First-principles data

Formula	Space group	System	Functional	Remark	Result	measured
ordered W0.5Mo0.5S2	Cm, monoclinic	nanosheet, 2-layer	GLLB-SC	-	calculated direct band gap 2.160 eV	bulk W0.5Mo0.5S2 (alloy, 2H, P63/mmc): smallest direct gap = 1.94 eV (80 K, reflectance spectroscopy)
Al3CoNi2	P-3m1, trigonal	-	r2SCAN	-	density of electronic states g(E) within roughly 0.4 eV on either side of the Fermi level 0.584 states/eV per atom	-
TaW	Cmmm	(100) surface, 9.7 Å film	PBE	-	density of electronic states g(E) within roughly 0.2 eV on either side of the Fermi level 1.242 states/eV per atom	-
anti-ThCr2Si2-type BiLa2O2	-	Ba replacing La (Ba_La), sublattice concentration 1/10	r2SCAN	doubtful	density of electronic states g(E) within roughly 0.4 eV on either side of the Fermi level 0.168 states/eV per atom	-
TaN	P-62m	(10-10) surface, 7.5 Å film	PBE	-	vacuum work function 4.3 eV	TaN (phase not stated): work function = 4.3 eV (film, approximate, gate metal)
PbSeSn2Te2(11-20)	P3m1, trigonal	4.4 Å slab	HSE06@PBE	-	calculated direct band gap 1.445 eV	-
ordered In0.8Al0.2P(11-20)	R3m, rhombohedral	8.2 Å slab	PBEsol	-	electron affinity (EA) 4.0 eV	-
CHfN2Zr2	P3m1, trigonal	Pb replacing Zr (Pb_Zr) (next to 6 N), sublattice concentration 1/8	PET-OMat-S (machine-learned potential)	-	energy of substitution 6.5 eV	-
Hf5N6Zr	P2/m, monoclinic	-	RPBE	-	density of electronic states g(E) within roughly 0.4 eV on either side of the Fermi level 0.287 states/eV per atom	-
BrCo2P(11-20)	P-6m2, hexagonal	6.4 Å slab	PBEsol	-	density of electronic states g(E) within roughly 0.2 eV on either side of the Fermi level 0.930 states/eV per atom	-
AlAs5Ga3In	P1, triclinic	neutral antisite Ga on the As sublattice (Ga_As) (next to 1 Al, 2 Ga and 1 In), 30-atom supercell	PBE	doubtful	M_tot per cell 0.155 μB; largest on-site spin moment 0.017 μB	-
Cd2MgS3	I-4m2, tetragonal	-	PBEsol0	-	calculated widest gap in the density of states around EF 3.399 eV; calculated energy gap between occupied and unoccupied states 3.399 eV	-
ordered AlSe0.5S0.5	R3m, rhombohedral	nanosheet, 1-layer	PBEsol+D3	-	calculated direct band gap 2.595 eV	-
HfO6Pb2Sn	Pmm2, orthorhombic	-	PBEsol0	-	calculated Eg 4.1 eV	-
Hg3SeTe2	I-4m2	As substituting for Se, 1 in 5	r2SCAN	-	length of lattice vector a 4.560 Å; unit-cell parameter c 19.26 Å; doped-site bond distance d_avg, averaged over the 4 nearest neighbours 2.588 Å; lattice volume change on a per-atom basis -0.603 %	-
Al2C4Ta3Ti3	P3m1, trigonal	Zr replacing Ti (Zr_Ti) (site 3 of 3), sublattice concentration 1/12	r2SCAN	-	energy of substitution 0.3 eV	-
CoNiAl2	P21	(100) surface, 9.1 Å film	optB88-vdW	-	density of electronic states g(E) within roughly 0.2 eV on either side of the Fermi level 0.587 states/eV per atom	-
Ga4AlAs5	Imm2	neutral As vacancy (next to 1 Al and 3 Ga), 30-atom cell, from the pure elements	PBEsol	doubtful	ΔEf 3.3 eV	-
Hg2SSe2Te2Zn3	Cm, monoclinic	-	PBE	-	volume per atom 28 Å^3/atom	-
ordered Sc0.25Al0.75N	Pm-3m, cubic	-	LDA	-	incompressibility 250 GPa	-
TaFe3	Fm-3m	-	PBE	-	incompressibility 213 GPa	-
MgO5TiZr	Amm2, orthorhombic	N replacing O (N_O) (next to 2 Mg and 2 Ti), 5% N substitution	PBE0	-	calculated energy gap between occupied and unoccupied states 3.212 eV; M_tot per cell 1 μB; largest on-site spin moment 0.551 μB	-
LiCl (lithium chloride)	Immm, orthorhombic	neutral Xe at an interstitial site (Xe_i), -2% biaxial (110) strain, 32-atom supercell, Li-rich conditions	PBEsol+D3(BJ)	doubtful: it includes the strain energy of another functional's geometry	ΔEf 5.4 eV	-
CN2Ta3(010)	Amm2, orthorhombic	4.6 Å slab	RPBE	-	calculated Eg 0.0 eV	-